Within DFT-PBE, Zr-site Bi (site 2 of 2) in HfZr2TiN4 in Pmm2, #25 (x_Bi = 12.5%) is found to have a lattice parameter along the a axis of 3.210 angstrom, a lattice constant b of 4.556 angstrom, a unit cell dimension c of 6.439 angstrom, a ⟨d_NN⟩ (dopant site, 6-fold coordination) of 2.367 angstrom and a per-atom volume change ΔV/V_0 of 2.697 %.
Li3Bi in Immm, #71 was studied in DFT-r2SCAN, where its lattice parameter along the a axis equals 4.743 angstrom, its lattice constant b equals 4.746 angstrom, its unit cell dimension c equals 6.685 angstrom, its mass per unit volume equals 5.071 g/cm^3, its nearest-neighbor distance averaged over all atoms equals 2.901 angstrom and its average distance from Bi to its 8 nearest neighbors equals 2.902 angstrom. Measurements on Li3Bi (Fm-3m) find a density of 5.03 g/cm³ (X-ray density).
Within rev-vdW-DF2, YNbSe4 in P2/m, #10 is found to have a lattice parameter along the a axis of 5.986 angstrom, a lattice constant b of 3.731 angstrom and a unit cell dimension c of 6.718 angstrom.
Within DFT-r2SCAN, Zn-site Al in Mg2ZnO3 in P-6m2, #187 (site fraction 1/6) is found to have a lattice parameter along the a axis of 3.478 angstrom, a unit cell dimension c of 12.71 angstrom, a ⟨d_NN⟩ (dopant site, 5-fold coordination) of 1.884 angstrom and a per-atom volume change ΔV/V_0 of 0.095 %.
Ga substituting for Si (site 2 of 4) in GeSi4C5 in P3m1 (1 in 16) was studied in DFT-PBE, where its lattice parameter along the a axis equals 3.132 angstrom, its unit cell dimension c equals 12.88 angstrom, its ⟨d_NN⟩ (dopant site, 4-fold coordination) equals 2.008 angstrom and its per-atom volume change ΔV/V_0 equals 0.989 %.
Within DFT-PBE, a two-dimensional crystal of SnTiSe4 is found to have a lattice parameter along the a axis of 3.635 angstrom, a lattice constant b of 6.640 angstrom, a nearest-neighbor distance averaged over all atoms of 2.614 angstrom, a thickness between the outermost atoms of 3.159 angstrom and an average distance from Sn to its 6 nearest neighbors of 2.736 angstrom.
Au in I4/mmm, #139 was studied in DFT (LDA), where its lattice parameter along the a axis equals 3.424 angstrom, its unit cell dimension c equals 2.846 angstrom, its mass per unit volume equals 19.60 g/cm^3, its nearest-neighbor distance averaged over all atoms equals 2.808 angstrom and its minimum interatomic distance equals 2.808 angstrom. Measurements on Au (fcc, Fm-3m) find a density of 19.32 g/cm³ (273 K).
Within DFT-PBE, Ti-site Hf in TiS in P-6m2, #187 (site fraction 1/18) is found to have a lattice parameter along the a axis of 3.276 angstrom, a unit cell dimension c of 3.233 angstrom, a ⟨d_NN⟩ (dopant site, 6-fold coordination) of 2.531 angstrom and a per-atom volume change ΔV/V_0 of 1.004 %.
Within DFT-PBEsol, AgCuS in Cmcm, #63 is found to have a lattice parameter along the a axis of 3.916 angstrom, a lattice constant b of 6.752 angstrom, a unit cell dimension c of 8.055 angstrom, a mass per unit volume of 6.345 g/cm^3, a nearest-neighbor distance averaged over all atoms of 2.304 angstrom and a minimum interatomic distance of 2.250 angstrom. In the lab, it shows a = 4.06, b = 6.66, c = 7.99 Å (diffraction, on the paper's own axes) and a density of 6.33 g/cm³ (stromeyerite, calculated from X-ray cell).
Within DFT-r2SCAN, ordered Ba0.5Sr0.5F2 in P4/nmm, #129 is found to have a lattice parameter along the a axis of 4.223 angstrom, a unit cell dimension c of 12.07 angstrom, a mass per unit volume of 4.643 g/cm^3, a nearest-neighbor distance averaged over all atoms of 2.579 angstrom and a minimum interatomic distance of 2.541 angstrom.
Within DFT-PBE, PbSnTe3 in R3m, #160 is found to have a lattice parameter along the a axis of 4.345 angstrom, a unit cell dimension c of 30.73 angstrom, a mass per unit volume of 7.028 g/cm^3, a nearest-neighbor distance averaged over all atoms of 3.052 angstrom and a minimum interatomic distance of 3.022 angstrom.
A two-dimensional crystal of HfPtSe2Te2 was studied in DFT-PBEsol, where its lattice parameter along the a axis equals 3.780 angstrom, its lattice constant b equals 6.232 angstrom and its thickness between the outermost atoms equals 3.639 angstrom.
HfSiO in P4/nmm, #129 was studied in DFT-PBEsol, where its lattice parameter along the a axis equals 3.266 angstrom and its unit cell dimension c equals 7.166 angstrom.
Within PBE+D3(BJ), TaWSe4 in P-6m2, #187 is found to have a lattice parameter along the a axis of 3.364 angstrom and a unit cell dimension c of 12.54 angstrom.
Within DFT-r2SCAN, Hf2ZrTi2N5 in C2/m, #12 is found to have a lattice parameter along the a axis of 9.903 angstrom, a lattice constant b of 4.447 angstrom and a unit cell dimension c of 7.006 angstrom.
Within DFT-PBEsol, 1T-PdSe2 in P-3m1 is found to have a lattice parameter along the a axis of 3.752 angstrom, a unit cell dimension c of 4.724 angstrom, a mass per unit volume of 7.621 g/cm^3, a nearest-neighbor distance averaged over all atoms of 2.516 angstrom and an average distance from Se to its 3 nearest neighbors of 2.516 angstrom. Experiment gives PdSe2 (distorted pyrite-type orthorhombic, Pbca) a density of 6.77 g/cm³.
Within DFT-PBEsol, Te-site Bi in PtSeTe in P3m1, #156 (site fraction 1/9) is found to have a lattice parameter along the a axis of 3.920 angstrom, a unit cell dimension c of 4.955 angstrom, a ⟨d_NN⟩ (dopant site, 3-fold coordination) of 2.740 angstrom and a per-atom volume change ΔV/V_0 of 0.641 %.
Within PBE+D3(BJ), Mo-site Ta in WMoS2Te2 in P-6m2, #187 (site fraction 1/4) is found to have a lattice parameter along the a axis of 3.318 angstrom, a unit cell dimension c of 12.82 angstrom, a ⟨d_NN⟩ (dopant site, 6-fold coordination) of 2.467 angstrom and a per-atom volume change ΔV/V_0 of 0.248 %.
ordered Ta0.5Nb0.5C in C2/m, #12 was studied in DFT-PBE, where its lattice parameter along the a axis equals 13.79 angstrom, its lattice constant b equals 3.167 angstrom, its unit cell dimension c equals 6.340 angstrom, its mass per unit volume equals 11.01 g/cm^3, its nearest-neighbor distance averaged over all atoms equals 2.229 angstrom and its conventional unit cell angle β equals 103.3 deg.
Within DFT-PBE, AlGaP2 in P-4m2 is found to have a lattice parameter along the a axis of 3.895 angstrom and a unit cell dimension c of 5.502 angstrom.
W3MoSe4Te4 in P3m1, #156 was studied in rev-vdW-DF2, where its lattice parameter along the a axis equals 3.416 angstrom and its unit cell dimension c equals 27.20 angstrom.
Within DFT-r2SCAN, GaAl2Sb3 in P3m1 is found to have a lattice parameter along the a axis of 4.364 angstrom and a unit cell dimension c of 10.67 angstrom.
Within r2SCAN+D3(BJ), Bi substituting for S (3-fold site) in Sb2S3 in C2/m (1 in 18) (remark: doubtful) is found to have a lattice parameter along the a axis of 14.19 angstrom and a per-atom volume change ΔV/V_0 of -0.829 %.
A two-dimensional crystal of MoSTe was studied in DFT-PBEsol, where its lattice parameter along the a axis equals 3.314 angstrom and its thickness between the outermost atoms equals 3.369 angstrom.
zinc-blende CdTe in F-43m was studied in DFT-PBEsol, where its lattice parameter along the a axis equals 6.502 angstrom, its mass per unit volume equals 5.798 g/cm^3, its nearest-neighbor distance averaged over all atoms equals 2.816 angstrom and its average distance from Cd to its 4 nearest neighbors equals 2.816 angstrom. Measurements on CdTe (F-43m) find a = 6.481 Å (zincblende, 300 K) and a density of 5.87 g/cm³ (zincblende).
Within DFT-r2SCAN, CsRbClI in P4mm, #99 is found to have a lattice parameter along the a axis of 5.067 angstrom and a unit cell dimension c of 7.609 angstrom.
Within DFT-PBE, N-site C in ordered Sc0.5Ga0.5N in R-3m, #166 (site fraction 1/14) is found to have a lattice parameter along the a axis of 3.156 angstrom, a unit cell dimension c of 14.95 angstrom, a ⟨d_NN⟩ (dopant site, 6-fold coordination) of 2.210 angstrom and a per-atom volume change ΔV/V_0 of 0.909 %.
Within rev-vdW-DF2, WMo3S2Te6 in P-6m2 is found to have a lattice parameter along the a axis of 3.439 angstrom and a unit cell dimension c of 27.29 angstrom.
Within DFT-r2SCAN, RuNi2Al3 in Cmmm, #65 is found to have a lattice parameter along the a axis of 4.039 angstrom, a lattice constant b of 12.15 angstrom, a unit cell dimension c of 3.003 angstrom, a mass per unit volume of 6.748 g/cm^3, a nearest-neighbor distance averaged over all atoms of 2.484 angstrom and a minimum interatomic distance of 2.467 angstrom.
Within DFT-PBE, Ge-site B in Si4GeC3 in P-43m, #215 (site fraction 1/4) is found to have a lattice parameter along the a axis of 4.626 angstrom, a ⟨d_NN⟩ (dopant site, 4-fold coordination) of 1.928 angstrom and a per-atom volume change ΔV/V_0 of -3.765 %.
GeSi2N4 in P2_1/m, #11 was studied in DFT-PBE, where its lattice parameter along the a axis equals 7.813 angstrom, its lattice constant b equals 2.994 angstrom, its unit cell dimension c equals 7.850 angstrom, its mass per unit volume equals 3.846 g/cm^3, its nearest-neighbor distance averaged over all atoms equals 1.763 angstrom and its conventional unit cell angle β equals 119.7 deg.
Within DFT-PBEsol, S substituting for C in HfZr2CN2 in P-3m1 (1 in 4) is found to have a lattice parameter along the a axis of 3.272 angstrom, a unit cell dimension c of 7.988 angstrom, a ⟨d_NN⟩ (dopant site, 6-fold coordination) of 2.453 angstrom and a per-atom volume change ΔV/V_0 of 2.890 %.